First-principles data

MACE-MPA-0 (machine-learned potential) predicts that Sc2Cu2Zn (Immm) has a K0 of 83 GPa. r²SCAN predicts that LaNi₂Sn (R-3m) has a bulk resistivity at room temperature of 32.0 micro-ohm cm. HSE predicts that TiO2-II (Pbcn) (-0.5% biaxial strain in the (001) plane) has a theoretical Eg^dir of 4.234 eV. Measurements on unstrained TiO2 (anatase, I41/amd) find a smallest direct gap of 3.98 eV (experiment quoted from earlier work). LDA gives SnBr₃ (C2/m) a theoretical energy gap of 1.95 eV. PET-MAD-S 1.6 (machine-learned potential) predicts that CuPO4 (I-4) has a V/N of 12.0 Å3/atom. MS0 predicts that Sr2La2O2Te3 (C2/m) has a reciprocal of the direction-averaged inverse hole effective mass of 0.426 mₑ. PET-OMat-S+D3(BJ) (machine-learned potential) gives ZnHg₃Se₄ (Cm) an arithmetic mean of the Voigt and Reuss shear moduli of 13.95 GPa, a Hill-averaged Young's modulus of 38.16 GPa, a maximum zone-centre phonon frequency ω_max of the modelled cell of 193.4 cm^-1, a formation energy referenced to the P63mc phases of ZnSe and HgSe of 17.03 meV/atom, a νH of 0.367 and a longitudinal sound velocity vl (polycrystalline) of 3.005 km/s. WC predicts that TiTaMo₂ (F-43m) has a N(E) within ~0.2 eV of EF of 1.116 states/eV per atom and a Fermi-surface average of vF of 5.125 10⁵ m/s. WC gives Ge₃Te (P4/mmm) (remark: doubtful) a N(E) within ~0.2 eV of EF of 0.470 states/eV per atom and a Fermi-surface average of vF of 8.179 10⁵ m/s. PET-OMAD-S (machine-learned potential) predicts that LaZnSi (P-6m2) has a lowest Γ-point phonon frequency excluding acoustic modes (imaginary reported as negative) of 78.11 cm^-1. r²SCAN predicts that Sr₂SnTe₃ (Immm) has a theoretical energy gap of 1.39 eV. r²SCAN gives BaSn₂O₃ (C2/c) (sheared by +1.5% between the [001] and [010] axes) a ⟨dNN⟩ of 2.161 Å, a d_min(Ba–first shell) of 2.628 Å and a maximum distance from Ba to its first-shell neighbors of 2.712 Å. r²SCAN gives BaMgAsH (P4/nmm) a V/N of 23.1 Å3/atom. r²SCAN gives Si₃O₄ (Pbam) a ρ of 3.522 g/cm³, a ⟨dNN⟩ of 1.765 Å, a lattice parameter a of 6.837 Å, a lattice parameter b of 7.869 Å, a unit-cell edge length c of 2.599 Å and an average of the 6 shortest interatomic distances from the Si site of 2.041 Å. BEEF-vdW gives AgAsO₃ (C2/m) (remark: doubtful) a reciprocal of the direction-averaged inverse hole effective mass of 0.765 mₑ. LAK gives MgPd₅Te (P4/mmm) a formation energy of -0.43 eV per atom. rVV10 predicts that WMoSe₂S₂ (P1) has a V/N of 20.0 Å3/atom. GGA-PBEsol predicts that LaCuO2 (P63/mmc) (-0.5% biaxial strain in the (0001) plane) has a ΔE vs. the undeformed cell of 0.648 meV/atom and an average in-plane normal stress (+ tensile, − compressive) of -0.880 GPa. HISS predicts that Nb₅Pb₃ (Cmmm) has a theoretical energy gap of 0.00 eV. HSEsol+SOC predicts that Ga2SnS (I-42d) has a theoretical energy gap of 0.88 eV. GGA-PBEsol predicts that AgTl₂AsS₂ (I-4m2) (at 1 GPa) (remark: without LO-TO splitting) has a highest phonon wavenumber at q = 0 (without LO–TO splitting) of 261 cm^-1. r²SCAN gives LaNbS4 (I41/a) an orientationally averaged electronic relative permittivity εr,∞ of 7.609 and a directionally averaged long-wavelength refractive index of 2.758. HSE gives VPd₂Au (Fmmm) a theoretical energy gap of 0.00 eV. r2SCAN-L predicts that PdSnTe (F-43m) has a N(E) within ~0.2 eV of EF of 0.233 states/eV per atom and a Fermi-surface average of vF of 3.840 10⁵ m/s.